First-principles data

NaHSeO$_{4}$ (P2$_{1}$/c) was studied in r²SCAN, where its shortest distance from O to its first shell of neighbours equals 1.008 Å and its longest distance from O to its first shell of neighbours equals 1.647 Å.

Within GGA-PBE, VAlO3 (R-3) (-3% biaxial strain in the (0001) plane) is found to have a density of states within about 0.2 eV of the Fermi level of 0.455 states/eV per atom, a spin polarisation near the Fermi level of 87.23 % and a largest spin moment on one atom of 1.569 μB.

Within GGA-PBE, KO$_{3}$Br (R3m) ((0001) plane strained biaxially by -1%) (remark: without LO-TO splitting) is found to have a top optical phonon of 760 cm⁻¹.

HgCd$_{4}$Se$_{5}$ (Imm2) was studied in DFT-LDA, where its energy of formation equals -0.41 eV per atom.

Sr2AlTaO6 (P4/mmm) (+2% biaxial strain in the (001) plane, other dimensions held) was studied in PET-MAD-S 1.6 (machine-learned potential), where its energy relative to the unstrained cell equals 12.53 meV/atom and its mean in-plane stress, positive in tension equals 7.945 GPa.

NbTaO$_{5}$ (C2/m) was studied in PET-OMat-S (machine-learned potential), where its volume equals 14.3 Å³ per atom.

Within GGA-PBEsol, WC-type MoP (remark: without LO-TO splitting) is found to have a top optical phonon of 411 cm⁻¹. As measured, it has a highest zone-centre phonon of 409 cm⁻¹ (single crystal, Raman at room temperature).

ZrHfCl$_{8}$ (P2) was studied in PBE+D3(BJ) (remark: without LO-TO splitting), where its top optical phonon equals 392 cm⁻¹.